Compound & Space group & Functional & Electronic band gap at the r2SCAN level without SOC [eV] & expt. \\
\hline
MgCl$_{2}$·H$_{2}$O & Pnma, no. 62 & r2SCAN meta-GGA & 6.40 & - \\
K5RbO3 & C2/m & r2SCAN meta-GGA & 0.90 & - \\
CoSI & C2/m, no. 12 & r2SCAN meta-GGA & 0.56 & - \\
Na$_{3}$BiMg$_{2}$O$_{6}$ & C2/m, no. 12 & r2SCAN meta-GGA & 2.62 & - \\
Cs$_{2}$RbInBi$_{2}$ & Ibam, no. 72 & r2SCAN meta-GGA & 0.60 & - \\
La$_{2}$SnO$_{2}$S$_{3}$ & Pnma, no. 62 & r2SCAN meta-GGA & 2.14 & - \\
BaPdP & P2$_{1}$/c, no. 14 & r2SCAN meta-GGA & 0.20 & - \\
cadmium phosphorus triselenide & C2/m, no. 12 & r2SCAN meta-GGA & 1.59 & Cd2P2Se6 (R-3): band gap = 2.29 eV \\
Tl$_{3}$SbSe$_{3}$ & P2$_{1}$3, no. 198 & r2SCAN meta-GGA & 1.28 & - \\
K$_{2}$MgP$_{2}$S$_{6}$ & P2$_{1}$/c, no. 14 & r2SCAN meta-GGA & 3.49 & - \\
C$_{5}$H$_{7}$NO$_{5}$S & P2$_{1}$/c, no. 14 & r2SCAN meta-GGA & 4.78 & - \\
KCu$_{2}$VSe$_{4}$ & Ama2, no. 40 & r2SCAN meta-GGA & 1.00 & - \\
YBiS$_{3}$ & P2$_{1}$/m, no. 11 & r2SCAN meta-GGA & 1.85 & - \\
Rb2GeP2 & Ibam & r2SCAN meta-GGA & 1.42 & - \\
RbIBr2 & P63/mmc & r2SCAN meta-GGA & 2.20 & - \\
lanthanum gallate & Imma, no. 74 & r2SCAN meta-GGA & 4.19 & LaGaO3 (Pnma): band gap = 4.4 eV \\
BaMgSe2 & Pnma & r2SCAN meta-GGA & 2.11 & - \\
TeSe$_{2}$ & P2, no. 3 & r2SCAN meta-GGA & 0.50 & - \\
CsRb2KTe2O6 & P321 & r2SCAN meta-GGA & 3.84 & - \\
KTl$_{2}$Rh$_{3}$F$_{12}$ & R$\bar{3}$m, no. 166 & r2SCAN meta-GGA & 1.47 & - \\
CaScO(BO$_{3}$) & Pnma, no. 62 & r2SCAN meta-GGA & 4.83 & - \\
lanthanum oxysulfate & I$\bar{4}$2m, no. 121 & r2SCAN meta-GGA & 5.39 & La2O2(SO4) (monoclinic, C2/c): band gap = 5.3 eV \\
RbZr2(AsO4)3 & R-3c & r2SCAN meta-GGA & 5.22 & - \\
Cs$_{2}$RbSn$_{2}$F$_{7}$ & C2/m, no. 12 & r2SCAN meta-GGA & 3.67 & - \\